Simulation summary

We ran HSE06 hybrid DFT on PtV5 (Cmmm) and found that its near-Fermi-level density of states (DOS, window half-width ≈ 0.4 eV) is 0.518 states/eV per atom. We ran r2SCAN meta-GGA on Ni2Mn2Pt (P4/m) (1 + 1 superlattice) and found that its near-Fermi-level density of states (DOS, window half-width ≈ 0.4 eV) is 0.613 states/eV per atom, its degree of spin polarisation around E_F is -19.92 % and its highest spin moment of any atom is 3.830 μ_B. We ran MACE-MPA-0 (machine-learned potential) on Co2Fe2SrBaP4 (C222) (1 + 1 superlattice) and found that its bulk elastic modulus is 83 GPa. When ZnMgS2 (P3m1) (3 + 3 superlattice) is calculated with DFT (PBEsol), the electron effective mass m* is 0.21 m_e. We ran HSE06 hybrid DFT on KCsCAs2 (Cm) (3 + 3 superlattice) and found that its density is 2.973 g/cm^3, its average nearest-neighbor distance is 2.335 Å, its lattice parameter a is 7.480 Å, its length of lattice vector b is 7.316 Å, its lattice constant c is 20.48 Å and its β (conventional cell) is 93.38 deg. We ran PET-MAD-S 1.6 (machine-learned potential) on Na2K2PoTe (P4mm) (1 + 1 superlattice) and found that its G_Hill is 9.71 GPa, its modulus of elasticity (Hill average) is 24.47 GPa, its largest normal-mode wavenumber at the simulation cell's Brillouin-zone center is 190.6 cm^-1, its Poisson's ratio (Voigt–Reuss–Hill average) is 0.260, its aggregate compressional wave velocity V_P is 2.890 km s⁻¹ and its transverse sound velocity v_t of the polycrystalline aggregate is 1.646 km s⁻¹. When LiBaCaCuO4 (Pmmm) (1 + 1 superlattice) is calculated with BEEF-vdW (remark: doubtful: it includes the strain energy of another functional's geometry), the E_form is -1.9 eV/atom. We ran DFT-LDA on AlHfTi6 (P-6m2) (1 + 1 superlattice) and found that its near-Fermi-level density of states (DOS, window half-width ≈ 0.4 eV) is 1.194 states/eV per atom. When Mn (P6/mmm) is calculated with DFT (PBEsol), the cell volume per atom is 10 Å^3/atom. In the lab, Mn (I-43m) shows a volume of 12.20 Å³/atom (diffraction). We ran evGW@r²SCAN on SnZn2GeAs4 (Pc) (2 + 2 superlattice) (remark: doubtful: a label or description may not fit the structure that was computed) and found that its theoretical band gap is 0.8 eV. We ran r2SCAN meta-GGA on MgZrCo2Ni2 (Imm2) (1 + 1 superlattice) (remark: doubtful) and found that its bulk elastic modulus is 149 GPa. We ran r²SCAN+rVV10 on W2MnMgO8 (P-1) (2 + 2 superlattice) (remark: not the ground state; doubtful) and found that its hole effective mass m_h* harmonically averaged over directions is 3.660 m_e. When Ag2Zn2FeHf (Imm2) (1 + 1 superlattice) is calculated with r2SCAN meta-GGA, the near-Fermi-level density of states (DOS, window half-width ≈ 0.4 eV) is 0.498 states/eV per atom, the degree of spin polarisation around E_F is -62.92 %, the G_Hill is 55.62 GPa, the modulus of elasticity (Hill average) is 144.8 GPa, the largest normal-mode wavenumber at the simulation cell's Brillouin-zone center is 311.4 cm^-1 and the highest spin moment of any atom is 2.980 μ_B. When SnHfZn2O6 (R3) (1 + 1 superlattice) is calculated with optB88-vdW (remark: doubtful: it includes the strain energy of another functional's geometry), the E_form is -2.3 eV/atom. We ran PET-OMAD-S (machine-learned potential) on Cs2TeSeS4 (P1) and found that its elastic Debye temperature θ_D is 134.4 K. We ran DFT-LDA on CoGe (Pnma) (remark: doubtful: it includes the strain energy of another functional's geometry) and found that its E_form is -0.3 eV/atom. When SnVO4 (P-42_1m) (2 + 2 superlattice) is calculated with optB86b-vdW+SOC, the highest spin moment of any atom is 0.990 μ_B and the largest absolute orbital contribution to an atom's magnetic moment is 0.026 μ_B. We ran r2SCAN meta-GGA on ZnAuSr (Pnma) and found that its cell volume per atom is 24 Å^3/atom. When Ga2Y (Fd-3m) is calculated with DFT (PBEsol), the density is 6.683 g/cm^3, the average nearest-neighbor distance is 2.873 Å, the lattice parameter a is 7.685 Å and the average bond length from Y to its 16 closest atoms is 3.222 Å. We ran HSE06 hybrid DFT on CaSi2 (I4_1/amd) and found that its cell volume per atom is 21 Å^3/atom. Experimentally, CaSi2 (P-3m1) has a volume of 22.25 Å³/atom (diffraction). We ran PET-OMat-S (machine-learned potential) on Fe3Mn3Ge2 (Pmmm) (1 + 1 superlattice) and found that its G_Hill is 87.71 GPa, its modulus of elasticity (Hill average) is 229.0 GPa, its Poisson's ratio (Voigt–Reuss–Hill average) is 0.305, its aggregate compressional wave velocity V_P is 6.042 km s⁻¹, its transverse sound velocity v_t of the polycrystalline aggregate is 3.200 km s⁻¹ and its elastic Debye temperature θ_D is 470.7 K. When HfCrC2 (I4_1/amd) is calculated with DFT-LDA (remark: doubtful), the spin-orbit-induced magnetic anisotropy energy (positive for an easy axis) is 0.002 meV/atom, the uniaxial magnetocrystalline anisotropy constant K_u (positive for easy axis) is 0.028 MJ/m³ and the m_L (most magnetic element) is 0.003 μ_B. We ran WC on AuPt3 (Pm-3m) (remark: doubtful) and found that its near-Fermi-level density of states (DOS, window half-width ≈ 0.4 eV) is 1.169 states/eV per atom. When VGa2PO8 (P-4) (2 + 2 superlattice) is calculated with r2SCAN meta-GGA, the E_form is -2.3 eV/atom.